DFT (PBE) predicts that Ba1 O3 Re1 [P6₃/mmc] has a volume of 15.5 Å³ per atom.

DFT (PBE) gives Al8 Cu4 Y1 [I4/mmm] (+1% equibiaxial strain in (100)) a volume of 15.6 Å³ per atom.

DFT (PBEsol) gives In1 O3 Sc1 [R32] (-4.5% equibiaxial strain in (0001)) a volume of 11.7 Å³ per atom.

DFT (r2SCAN) gives Hf1 N2 Ti1 [P-6m2] a volume of 10.6 Å³ per atom.

SevenNet-l3i5+D3(BJ) (machine-learned potential) gives O6 Pb1 Sr1 Ti2 [I-42m] (under uniaxial strain of +1% in the [001] direction) a volume of 12.2 Å³ per atom.

PET-OMat-S+D3(BJ) (machine-learned potential) gives Cd3 Se1 Te2 [Imm2] (+2.25% equibiaxial strain in (001)) a volume of 32.9 Å³ per atom.

PBE+D3(BJ) gives Ag1 Ga1 S1 Se1 [P-6m2] a volume of 23.6 Å³ per atom.

GFN1-xTB (tight binding) predicts that Al1 B3 N3 P1 [Imm2] has a volume of 11.1 Å³ per atom.

GFN1-xTB (tight binding) gives Si1 Sn1 [R-3m] (-1% equibiaxial strain in (11-20)) a volume of 27.0 Å³ per atom.

PET-OMAD-S (machine-learned potential) gives Pb4 S2 Se1 Te1 [Cmmm] a volume of 28.5 Å³ per atom.

DFT (r2SCAN) gives Cd5 Mg1 Te6 [P3m1] a volume of 35.0 Å³ per atom.

As measured, As2 Se3 (C2/m) has a volume of 23.13 Å³/atom (diffraction). PBE+D4 predicts that As2 Se3 [C2/m] has a volume of 23.1 Å³ per atom.

PBE+D3(BJ) gives P6 Se5 Te1 [P3m1] a volume of 19.9 Å³ per atom.

DFT (PBE) gives Mg1 O1 S1 [R3] a volume of 13.8 Å³ per atom.

MACE-MPA-0+D3(BJ) (machine-learned potential) gives BaSrHf2O6 [Fm-3m] (-2.4% biaxial strain in the (001) plane) a volume of 13.8 Å³ per atom.

DFT (PBEsol) predicts that Hf1 Ni1 Pb5 [P4/mmm] has a volume of 24.8 Å³ per atom.

PET-OMat-S (machine-learned potential) predicts that Ge1 Hf5 N8 [I-4] has a volume of 14.7 Å³ per atom.

r²SCAN+D4 predicts that GaAl5PAs5 [Cm] has a volume of 22.2 Å³ per atom.

DFT (LDA) gives Bi1 Sb1 Te3 [R3m] (under uniaxial strain of +1.5% in the [11-20] direction) a volume of 32.4 Å³ per atom.

MACE-MPA-0+D3(BJ) (machine-learned potential) predicts that Al2 C1 S1 [R3m] (-2% equibiaxial strain in (0001)) has a volume of 14.7 Å³ per atom.

Measurements on unstrained B6 Th1 (Pm-3m) find a volume of 9.94 Å³/atom (diffraction). DFT (PBEsol) predicts that B6 Th1 [Pm-3m] (+0.8% equibiaxial strain in (001)) has a volume of 9.9 Å³ per atom.

Measurements on unstrained CdSe (P63mc) find a volume of 28.05 Å³/atom (diffraction). PET-OMAD-S (machine-learned potential) gives hexagonal CdSe (+0.8% equibiaxial strain in (11-20)) a volume of 28.3 Å³ per atom.

EAM (force field) predicts that Fe3Co4PtPd4 [Pmm2] (-1.5% biaxial strain in the (010) plane) has a volume of 12.7 Å³ per atom.

PET-OMat-S+D3(BJ) (machine-learned potential) predicts that Pt1 S5 Se1 Sn2 [P3m1] (under uniaxial strain of +1% in the [0001] direction) has a volume of 21.3 Å³ per atom.

revPBE+D3(BJ) gives C2 Ge1 Sn3 [P3m1] (-1.2% equibiaxial strain in (0001)) a volume of 19.4 Å³ per atom.

PET-OMat-S (machine-learned potential) predicts that As4 Si3 [P6₃/m] has a volume of 25.5 Å³ per atom.

DFT (PBE) predicts that Cr1 Mn1 Te2 [P-3m1] has a volume of 22.6 Å³ per atom.

DFT (PBE) gives Ge1 Hf1 O8 Si2 [I-4m2] (+1.6% equibiaxial strain in (001)) a volume of 10.7 Å³ per atom.

r²SCAN+D3(BJ)-ATM gives CdSn2O3 [C2/m] (-2.4% uniaxial strain along [010]) a volume of 17.3 Å³ per atom.

r²SCAN+D3(BJ) gives Ga2PAs [P3m1] (-1% biaxial strain in the (10-10) plane) a volume of 20.9 Å³ per atom.

DFT (PBEsol) predicts that Ir3 Ru1 Si8 [C2/m] has a volume of 15.2 Å³ per atom.

Experimentally, Ag3Sb (Pmm2) has a volume of 18.69 Å³/atom (diffraction). DFT (LDA) predicts that dyscrasite (Ag₃Sb) [Pmm2] has a volume of 18.4 Å³ per atom.